DFT results

Task: estimate the LDA result for thortveitite-type indium disilicate (remark: doubtful: it includes the strain energy of another functional's geometry).
Answer: formation energy -2.59 eV per atom

Q: What does r²SCAN give for tetragonal ordered PbSe₀.₅Te₀.₅ in P4mm, tetragonal (remark: without LO-TO splitting)?
A: The highest zone-center phonon frequency is 106 cm⁻¹.

When Fe (Im-3m) is measured, the volume is 11.78 Å³/atom (298 K, diffraction).
Q: What does CHGNet 0.3.0 (machine-learned potential) give for epsilon-iron?
A: The volume is 10.2 Å³ per atom.

Task: estimate the LDA (VWN) result for TiMn2 in P63/mmc.
Answer: density of states within about 0.4 eV of the Fermi level 1.346 states/eV per atom and largest spin moment on one atom 0.000 μB

Task: estimate the r²SCAN+rVV10 result for trigonal ordered GaTe₀.₇₅Se₀.₂₅ in P3̄m1, trigonal (17% unlike-species pairs, P3̄m1 ordering) (remark: doubtful: it includes the strain energy of another functional's geometry).
Answer: energy relative to the P3m1 order 0.105 meV/atom

Task: estimate the PBEsol result for Hf3Si3N8 in C2.
Answer: calculated band gap 1.73 eV

Q: What does MACE-MPA-0 (machine-learned potential) give for trigonal KTlBr₂ in P3̄m1, trigonal?
A: The formation energy is -1.43 eV per atom.

Task: estimate the HSE03 result for tetragonal Mg₃In₂O₅F₂ in I4/mmm, tetragonal.
Answer: calculated band gap 1.04 eV

Task: estimate the BLYP result for tetragonal PbSrZr₂O₆ in P4/mmm, tetragonal (lattice fixed to that of BaSrZr₂O₆) (remark: doubtful).
Answer: hole mass (harmonic mean over directions) 1.663 m_e

Task: estimate the PBEsol result for cubic Rb₄SeS₄ in P4̄3m, cubic (applied [110]–[001] shear of +4.5%).
Answer: calculated band gap 1.44 eV

In the lab, SiC (3C, F-43m) shows a smallest direct gap of 5.8 eV (X5v-X1c critical point transition, assigned with band calculation, reflectivity).
Task: estimate the PBEsol result for SiC in P3m1.
Answer: calculated smallest direct gap 2.743 eV

Task: estimate the HSE06@PBE result for orthorhombic Ga₂AlAs₃ in Imm2, orthorhombic ((001) biaxial strain, ε = -0.8%).
Answer: calculated band gap 1.66 eV

Task: estimate the SCAN result for In5AlP6 in P-4m2 (at 6 GPa).
Answer: mean electron effective mass 0.32 electron masses

Q: What does MACE-MPA-0 (machine-learned potential) give for rhombohedral TaTiSi₂ in R3̄m, rhombohedral?
A: The lowest optical phonon at the zone centre (negative if imaginary) is 159.5 cm⁻¹.

Q: What does PBE give for tetragonal Pb₂ZrTiO₆ (PZT 50/50) in P4mm, tetragonal?
A: The formation energy is -2.38 eV per atom.

Q: What does rVV10 give for HgGe2Br6 in P-3m1?
A: The shear modulus (Hill average) is 8.52 GPa, the Young's modulus (Hill average) is 22.58 GPa, the elastic constant C11 is 42.03 GPa, the elastic constant C12 is 17.93 GPa and the elastic constant C13 is 13.17 GPa.

Task: estimate the HSE06@PBE result for Mg4CBr4 in I4/mmm (at 1.5 GPa).
Answer: calculated smallest direct gap 1.886 eV

Task: estimate the PBE result for monoclinic AuIn₂Sn₂ in C2/m, monoclinic (applied [001]–[010] shear of +1.5%).
Answer: density of states within about 0.2 eV of the Fermi level 0.436 states/eV per atom, energy relative to the unstrained cell -0.049 meV/atom and shear stress -0.025 GPa

Task: estimate the PET-OMat-S (machine-learned potential) result for cubic Gd₃CSb in Pm3̄m, cubic (applied [110]–[001] shear of +6.75%).
Answer: energy relative to the unstrained cell 13.37 meV/atom and shear stress 2.614 GPa

Q: What does AM05 give for CGeSi14 in P-42m?
A: The formation energy is 0.08 eV per atom.

When unstrained MgBr2 (P-3m1) is measured, the band gap is 8.2 eV.
Q: What does HSE06@PBE give for CdI2-type magnesium bromide in P3̄m1, trigonal (ε_biax = +1% in the (0001) plane, all other strains zero)?
A: The calculated band gap is 5.43 eV.

Q: What does PET-OMat-S (machine-learned potential) give for hexagonal Na₂Pd₃Ni₃Ge₄ in P6/mmm, hexagonal (+0.5% uniaxial deformation along [0001])?
A: The volume is 16.6 Å³ per atom.

Task: estimate the PBE+U result for monoclinic CoNiMo₂O₈ in C2/m, monoclinic.
Answer: lattice constant a 9.748 Å, lattice constant b 8.870 Å, lattice constant c 7.741 Å and β of the conventional cell 113.8 °

Q: What does PBEsol give for MnO in R-3m (-1.5% biaxial strain in the (0001) plane, other dimensions held)?
A: The mean electron effective mass is 1.00 electron masses.

Q: What does rSCAN give for FePtPdNi in Pmmm (-3.6% biaxial strain in the (001) plane)?
A: The density of states within about 0.2 eV of the Fermi level is 0.569 states/eV per atom, the mean Fermi velocity is 4.095 10⁵ m/s, the spin polarisation near the Fermi level is -56.95 % and the largest spin moment on one atom is 3.542 μB.

Q: What does PBEsol give for trigonal InGa₂P₃ in P3m1, trigonal (pressurized to 1.5 GPa)?
A: The volume is 21.4 Å³ per atom.

Task: estimate the PBE result for a two-dimensional crystal of HfTiSiGeTe₈ (remark: doubtful).
Answer: ionization potential 4.66 eV

Task: estimate the CHGNet 0.3.0 (machine-learned potential) result for pyrochlore indium germanate ((001) biaxial strain, ε = +2.4%).
Answer: energy relative to the unstrained cell 11.84 meV/atom and mean in-plane stress, positive in tension 7.037 GPa

Task: estimate the PET-OMat-S (machine-learned potential) result for cubic NiPdRh₄S₈ in F4̄3m, cubic ((001) biaxial strain, ε = +1.2%).
Answer: energy relative to the unstrained cell 1.711 meV/atom and mean in-plane stress, positive in tension 1.480 GPa

Q: What does optB88-vdW give for monoclinic Ta₂O₅ (tantala) in C2/m, monoclinic (ε_biax = -1.5% in the (001) plane, all other strains zero)?
A: The mean electron effective mass is 0.45 electron masses.

Task: estimate the PBE result for monoclinic Co₂CuAl₃ in C2/m, monoclinic (ε_biax = -3.6% in the (001) plane, all other strains zero).
Answer: mean distance to the nearest neighbour 2.425 Å, shortest distance from Al to its first shell of neighbours 2.401 Å and longest distance from Al to its first shell of neighbours 2.681 Å

Q: What does PET-MAD-S 1.6 (machine-learned potential) give for alpha-molybdenum disilicide in I4/mmm, tetragonal (-2.4% uniaxial deformation along [001])?
A: The lowest optical phonon at the zone centre (negative if imaginary) is 275.2 cm⁻¹.